trigonal magnesium germanium nitride (#156), substitutional aluminum impurity at the germanium site, substituted fraction x = 1/9 by DFT (LDA) (remark: doubtful: it includes the strain energy of another functional's geometry) => substitution energy E_sub -1.58 eV
tetragonal Sr2TiTaO6 (#87), substitutional niobium impurity at the tantalum site, substituted fraction x = 1/4 by DFT-PBEsol => density of electronic states g(E) within roughly 0.4 eV on either side of the Fermi level 0.209 states/eV per atom
CrB-type SrSi (Cmcm), (100) surface, 4.8 Å film by PBE+D3(BJ) => work function Φ 2.60 eV
monoclinic Ta2Nb4AsP5 (#8), neutral antisite niobium on the tantalum sublattice (site 2 of 2), 36 atoms/cell by HSE03 => calculated occupied-unoccupied gap 0.091 eV
WMo2SnTe8 (Pm), sheet, 1 layer by PBE+D3(BJ) (remark: doubtful) => work function Φ 4.54 eV
rock-salt scandium monosulfide, (001) surface, 12.9-Å-thick slab by DFT-PBEsol => mean NN distance 2.520 Å, film thickness (nucleus to nucleus) 10.64 Å, shortest interatomic distance 2.441 Å
tetragonal TiNbCN (#119) by revPBE (remark: doubtful: it includes the strain energy of another functional's geometry) => formation energy from the elements -1.01 eV atom⁻¹
triclinic Bi3SbTe6 (#1), substitutional arsenic impurity at the tellurium site (site 1 of 6), substituted fraction x = 1/18 by r2SCAN+rVV10 => calculated widest band gap in the vicinity of the Fermi level 0.255 eV, calculated occupied-unoccupied gap 0.000 eV
monoclinic ZrSnTe4 (#10), neutral tin self-interstitial, 24 atoms/cell by PBE+D3(BJ) => largest atomic shift in the host crystal 0.295 Å
hexagonal YAuSn (#186), (10-10) surface, 4.1-Å-thick slab by DFT-r2SCAN => density of electronic states g(E) within roughly 0.2 eV on either side of the Fermi level 0.881 states/eV per atom
monoclinic ordered Hf0.5Zr0.5O2 (#7), (010) surface, 10.0-Å-thick slab by HSE06@PBE => valence band maximum below the vacuum level 8.23 eV
rhombohedral Sb2SeTe2 (#160) by HSE06@PBE => calculated band gap 0.22 eV; vs lab value: Sb2SeTe2 (alloy, R-3m): band gap 0.38 eV (4.2 K, infrared transmission)
trigonal Cd3SeTe2 (#157) by DFT-r2SCAN => formation energy from the elements -0.61 eV atom⁻¹
hexagonal HfNi3 (#194), substitutional zirconium impurity at the hafnium site, substituted fraction x = 1/6 by PET-OMat-S (machine-learned potential) => substitution energy E_sub 0.24 eV
monoclinic Co5Ni (#10), (001) surface, 6.0-Å-thick slab by DFT (LDA) => density of electronic states g(E) within roughly 0.2 eV on either side of the Fermi level 1.446 states/eV per atom, spin polarization P close to the Fermi level -78.48 %, highest spin moment of any atom 1.696 μ_B
SnGe2SeTe2 (P3m1) by DFT (LDA) => lattice parameter a 4.137 Å, cell length c 10.31 Å, D_calc 6.501 g/cm3, mean NN distance 2.824 Å, shortest interatomic distance 2.821 Å